Calculated properties

molybdenum disilicide (P4/mmm, No. 123) by DFT (PBEsol) -> volume 15.6 Å³/atom [experimental value: MoSi2 (I4/mmm): volume 13.42 Å³/atom (diffraction)]
Ru5Ti2 (R-3m, No. 166) by PET-OMAD-S (machine-learned potential) -> formation energy -0.01 eV/atom
chromium hexafluoride (R-3, No. 148), -0.75% equibiaxial strain in (11-20) by DFT-LDA -> computed smallest direct gap 1.957 eV
NiRu9 (P-6m2, No. 187), -3.6% equibiaxial strain in (0001) by DFT (r2SCAN) -> computed band gap 0.00 eV
WBaSe3 (Pm-3m, No. 221) by PET-OMat-S (machine-learned potential) -> formation energy -0.69 eV/atom
C8H6O2 (P21/c, No. 14) by HSE06+D3(BJ) (remark: doubtful: the cell may not be fully relaxed) -> shear modulus (Hill average) 3.79 GPa, Young's modulus (Hill average) 9.68 GPa
Bi2Sc4La2S (Cm, No. 8) by r2SCAN+D3(BJ) -> formation energy -0.89 eV/atom
MgGeAs2 (I-42d), -1.2% biaxial strain in the (100) plane by TASK -> computed band gap 1.96 eV
SiZr3SnO10 (R3m) by MACE-MPA-0 (machine-learned potential) -> formation energy -2.73 eV/atom
TaCr2AlC2 (P63/mmc) by hybrid DFT (HSE06) -> density of states within about 0.4 eV of the Fermi level 0.191 states/eV per atom, spin polarisation near the Fermi level 5.16 %, shear modulus (Hill average) 124.8 GPa, Young's modulus (Hill average) 297.7 GPa, elastic constant C11 366.1 GPa, elastic constant C12 105.0 GPa
CdZnTe2 (P-4m2, No. 115), +3% [110] uniaxial strain, lateral dimensions fixed by DFT (PBEsol) -> electron effective mass 0.06 m_e
AlHf7C2N2 (Pmm2, No. 25), +1.5% equibiaxial strain in (001) by DFT (r2SCAN) -> volume 15.5 Å³/atom
Mg3Y2Lu2Co2 (Pm) by hybrid DFT (HSE06) -> density of states within about 0.4 eV of the Fermi level 0.579 states/eV per atom
AuPd4Fe (Pmmm, No. 47), parallel (FM) spin order by mBEEF -> largest spin moment on one atom 3.436 μB
Cr4W4Ta (I4/mmm, No. 139), -1% equibiaxial strain in (001) by DFT (r2SCAN) -> density of states within about 0.2 eV of the Fermi level 0.486 states/eV per atom, energy relative to the unstrained cell 4.581 meV/atom, mean in-plane stress, positive in tension -5.311 GPa
Rh3TiB (Pm-3m, No. 221) by DFT (r2SCAN) -> volume 13.2 Å³/atom